{"formula": "tetragonal CuBi2O4", "sg": "I4cm, no. 108", "xc": "r2SCAN", "volume [Å3/atom]": 15.5, "experiment": "CuBi2O4 (P4/ncc): volume = 14.96 Å³/atom (30 K, diffraction)"}
{"formula": "monoclinic ZrGaLaO5", "sg": "C2/c, no. 15", "xc": "r2SCAN", "energy separation between the two highest valence bands [eV]": 0.00}
{"formula": "monoclinic PuU2Cs2Te6", "sg": "C2/m, no. 12", "xc": "r²SCAN+rVV10", "m*h,b [m_0]": 2.0, "effective hole mass parallel to a [m_0]": 3.5}
{"formula": "orthorhombic Zn3PtY", "sg": "Cmcm, no. 63", "xc": "r2SCAN", "unscreened Drude plasma energy [eV]": 5.69, "lowest principal unscreened plasma frequency [eV]": 5.22, "lowest volume plasmon energy Ep [eV]": 12.92, "plasmonic figure of merit −ε′/ε″ at 633 nm": 1.3, "solar absorptivity of the opaque material [%]": 28, "VLT (10 nm film) [%]": 40}
{"formula": "orthorhombic Ni3Fe4Si", "sg": "Immm, no. 71", "xc": "r2SCAN", "density of states at the Fermi level [per eV per atom]": 0.56}
{"formula": "rhombohedral Cu3RhZr4", "sg": "R-3m, no. 166", "xc": "r2SCAN", "unscreened Drude plasma energy [eV]": 3.48, "lowest principal unscreened plasma frequency [eV]": 3.15, "lowest volume plasmon energy Ep [eV]": 13.81, "plasmonic figure of merit −ε′/ε″ at 633 nm": 0.44, "solar absorptivity of the opaque material [%]": 38, "VLT (10 nm film) [%]": 35}
{"formula": "trigonal Sc3Y2S4", "sg": "P-3m1, no. 164", "xc": "r2SCAN", "optical dielectric constant (real part, 633 nm)": -5.7, "imaginary part of the dielectric function at 633 nm": 6.9}
{"formula": "triclinic IrTe8I5", "sg": "P-1, no. 2", "xc": "r²SCAN+rVV10", "conduction-band effective mass [m_0]": 0.46}
{"formula": "tetragonal AlGaZnSe4", "sg": "I-4, no. 82", "xc": "r2SCAN", "bulk/shear modulus ratio": 1.68, "longitudinal elastic wave velocity (vl) [km/s]": 4.19, "shear-wave speed cs [km/s]": 2.41, "mean sound speed [km/s]": 2.68, "Debye temp. [K]": 277, "minimum lattice thermal conductivity κ_min [W/(m K)]": 0.60}
{"formula": "Sr2PtAu2", "sg": "C2/m", "xc": "r2SCAN", "calculated band gap [eV]": 0.00}
{"formula": "ThBe13", "sg": "Fm-3c", "xc": "r2SCAN", "average atomic basin volume of thorium from Bader analysis [Å^3]": 21.6, "average atomic basin volume of beryllium from Bader analysis [Å^3]": 9.0}
{"formula": "orthorhombic Ag3Cu2Pd7", "sg": "Fmmm, no. 69", "xc": "r2SCAN", "imaginary part of the interband dielectric function at 3 eV": 9.6, "imaginary part of the interband dielectric function at 5 eV": 4.9}
{"formula": "orthorhombic AlFe6Ti5", "sg": "Immm, no. 71", "xc": "r2SCAN", "minimum Ti–Fe interatomic distance [Å]": 2.48, "minimum Fe–Al interatomic distance [Å]": 2.54}
{"formula": "cubic RhFe2Si", "sg": "F-43m, no. 216", "xc": "r2SCAN", "reflectance at a wavelength of 450 nm [%]": 45, "reflectance at a wavelength of 550 nm [%]": 59, "reflectance at a wavelength of 633 nm [%]": 63, "reflectance at a wavelength of 650 nm [%]": 62}
{"formula": "monoclinic Sr2Ba2Sb3", "sg": "C2/m, no. 12", "xc": "r²SCAN+rVV10", "dNN(Sb–Sb) [Å]": 2.87, "minimum Sr–Sb interatomic distance [Å]": 3.23, "minimum Ba–Sb interatomic distance [Å]": 3.49}
{"formula": "orthorhombic AlPd3Mn", "sg": "Cmcm, no. 63", "xc": "r2SCAN", "electric field gradient Vzz at Mn [×10²¹ V/m²]": 0.64, "manganese electric field gradient (EFG) asymmetry parameter": 0.61, "size of the Mn NMR quadrupolar coupling CQ [MHz]": 5.12, "frequency of the uppermost Mn NQR line [MHz]": 1.44, "electric field gradient Vzz at Al [×10²¹ V/m²]": 0.36, "aluminum electric field gradient (EFG) asymmetry parameter": 0.27}
{"formula": "triclinic Mn3Sb4N4H10O2S8", "sg": "P-1, no. 2", "xc": "r²SCAN+rVV10", "maximum spin moment within an atomic sphere [μ_B]": 4.13}
{"formula": "orthorhombic InPd2La6", "sg": "Immm, no. 71", "xc": "r2SCAN", "E_form [eV atom⁻¹]": -0.53}
{"formula": "orthorhombic GaSm3O6", "sg": "Cmc2_1, no. 36", "xc": "r2SCAN", "energy separation between the two highest valence bands [eV]": 0.13}
{"formula": "orthorhombic Zn5Au7Sc", "sg": "Imm2, no. 44", "xc": "r2SCAN", "unscreened Drude plasma energy [eV]": 4.87, "lowest principal unscreened plasma frequency [eV]": 4.59, "plasmonic figure of merit −ε′/ε″ at 633 nm": 0.84, "solar absorptivity of the opaque material [%]": 28, "VLT (10 nm film) [%]": 25, "spectral width of the indefinite-permittivity range [eV]": 0.00}
{"formula": "ScHfPd4Ga2", "sg": "P-6m2", "xc": "r2SCAN", "average atomic basin volume of scandium from Bader analysis [Å^3]": 11.0, "average atomic basin volume of hafnium from Bader analysis [Å^3]": 14.1, "average atomic basin volume of palladium from Bader analysis [Å^3]": 20.1, "average atomic basin volume of gallium from Bader analysis [Å^3]": 14.9}
{"formula": "KUTiO5", "sg": "C2/c", "xc": "r²SCAN+U", "size of the Ti NMR quadrupolar coupling CQ [MHz]": 10.1, "frequency of the uppermost Ti NQR line [MHz]": 2.11}
{"formula": "LaMgPt2Ge2", "sg": "P-3m1", "xc": "r2SCAN", "plasma frequency ωp [eV]": 5.14, "rms Fermi velocity ⟨v_F²⟩^(1/2) [×10⁵ m/s]": 6.58, "electrical resistivity times electron MFP [×10⁻¹⁶ Ω m²]": 12.8, "minimum plasma frequency [eV]": 3.66, "ħω_p (max) [eV]": 5.73, "ρλ product along the best axis [×10⁻¹⁶ Ω m²]": 10.6}
{"formula": "Hf4AuInC2", "sg": "P-6m2", "xc": "r2SCAN", "CIE 1976 lightness": 74, "a*": -2, "colour coordinate b*": 7, "CIELAB chroma": 7}
{"formula": "C8H8DyNO9", "sg": "P-1", "xc": "r²SCAN+rVV10 shifted to the HSE06 gap", "long-wavelength refractive index": 1.71, "high-frequency dielectric constant": 2.93, "refractive index n (λ = 589 nm)": 1.75, "long-wavelength birefringence": 0.297, "optical anisotropy Δn (589 nm)": 0.346, "νd": 22}
{"formula": "Y5Zr", "sg": "Amm2", "xc": "r2SCAN", "ρ × λ (worst axis) [×10⁻¹⁶ Ω m²]": 31.0, "spin polarization of the current [%]": -3}
{"formula": "hexagonal SnPtTm", "sg": "P-62m, no. 189", "xc": "r2SCAN", "volume-normalised absorption cross-section of a small spherical particle in water over 400–700 nm [μm²/μm³]": 13, "volume-normalised absorption cross-section of a small spherical particle in water over 700–1350 nm [μm²/μm³]": 3.0}
{"formula": "CaF2", "sg": "P-62m", "xc": "HSE06", "calculated direct band gap [eV]": 9.37, "calculated SOC-corrected band gap [eV]": 9.35, "experiment": "CaF2 (fluorite, Fm-3m): smallest direct gap = 11.7 eV (single crystal, Γ15-Γ1 interband transition, above exciton peak, reflection spectra), band gap = 12.0 eV"}
{"formula": "rhombohedral In3ScNa4S8", "sg": "R-3m, no. 166", "xc": "r²SCAN shifted to the HSE06 gap", "long-wavelength refractive index": 2.35, "high-frequency dielectric constant": 5.50, "refractive index n (λ = 589 nm)": 2.48, "long-wavelength birefringence": 0.132, "optical anisotropy Δn (589 nm)": 0.179, "photon energy at which the direct absorption coefficient reaches 1 μm⁻¹ [eV]": 3.02}
{"formula": "CsScP2Se7", "sg": "C2", "xc": "HSE06", "calculated direct band gap [eV]": 2.18, "calculated SOC-corrected band gap [eV]": 2.16}
{"formula": "C8H2O4Cl4", "sg": "P21/c", "xc": "r²SCAN+rVV10", "bulk/shear modulus ratio": 1.45, "longitudinal elastic wave velocity (vl) [km/s]": 3.50, "shear-wave speed cs [km/s]": 2.10, "mean sound speed [km/s]": 2.32, "Debye temp. [K]": 290, "minimum lattice thermal conductivity κ_min [W/(m K)]": 0.76}
{"formula": "orthorhombic Zn4Pd5Ca2", "sg": "Fmmm, no. 69", "xc": "r2SCAN", "electric field gradient Vzz at Ca [×10²¹ V/m²]": -1.38, "calcium electric field gradient (EFG) asymmetry parameter": 0.46, "size of the Ca NMR quadrupolar coupling CQ [MHz]": 1.36, "frequency of the uppermost Ca NQR line [MHz]": 0.285, "electric field gradient Vzz at Zn [×10²¹ V/m²]": -7.38, "zinc electric field gradient (EFG) asymmetry parameter": 0.34}